compound; space group; system; method; volume [Å³ per atom]; lab value
Cs2PbSnTe4; I-42m, No. 121; -; r2SCAN+rVV10; 41; -
NaPbF3; R3c, No. 161; -; r2SCAN+rVV10; 15; -
LuCuGe; P6_3mc, No. 186; -; DFT (PBE); 18; -
TiRhGa; P6_3/mmc, No. 194; -; DFT (r2SCAN); 15; -
Ba2PtI2; P-3m1, No. 164; ISPIN = 1; r2SCAN+rVV10; 42; -
Ti6SiSb; Pm-3; -; DFT (r2SCAN); 17; -
KVMoO6; P2_1, No. 4; -; DFT (PBEsol); 14; -
MgZr2; I4/mmm, No. 139; -; DFT (r2SCAN); 23; -
LaNi2SbO6; C2/m, No. 12; -; r2SCAN+rVV10; 13; -
CoCr2Se4; C2/m, No. 12; -; DFT (r2SCAN); 19; -
CmTa4C5; C2/m, No. 12; -; DFT (r2SCAN); 12; -
Co3Cr2F15; C2/c; -; r2SCAN+U; 12; -
TiAl4C4; P-3m1; -; DFT (PBE); 11; -
ThPaN2; R-3m; -; DFT (r2SCAN); 16; -
BiNbO3Se; P21/m; -; DFT (PBE); 20; -
Tl4PbSe3; I4/mcm, No. 140; -; DFT (PBE); 30; -
HfZr5Ir3; Fmmm, No. 69; -; DFT (r2SCAN); 20; -
KOs2O6; C2/m, No. 12; -; DFT (PBE); 15; KOs2O6 (Fd-3m): volume = 14.25 Å³/atom (diffraction)
Li4SbS2I3; P2_1, No. 4; -; r2SCAN+D4; 25; -
LaScSe3; Pnma, No. 62; -; DFT (r2SCAN); 26; -
Mn2NiSb2; P-6m2, No. 187; -; DFT (r2SCAN); 18; -
Sr2CuInO3S; P4/nmm; -; hybrid DFT (HSE06); 16; -
AgBSe2; I-42d, No. 122; -; HSEsol; 18; -
Na4Bi2HgO8; P-1, No. 2; -; DFT (r2SCAN); 14; -
K2TlCl3; Cmmm, No. 65; -; PBE0; 28; -
LaMnNi4; F-43m; -; DFT (r2SCAN); 14; -
BiTa7O19; P-6c2, No. 188; -; r2SCAN+rVV10; 12; volume = 12.43 Å³/atom (diffraction)
SnBi2; R3m, No. 160; -; DFT (r2SCAN); 38; -
AgSbSeS; P-1, No. 2; -; r2SCAN+rVV10; 24; -
K2SnBr6; P21; -; DFT (PBEsol); 34; -
LiAlSiS4; Pc, No. 7; -; DFT (r2SCAN); 21; -
full-Heusler Fe2NbAl; Fm-3m; -; DFT (r2SCAN); 13; -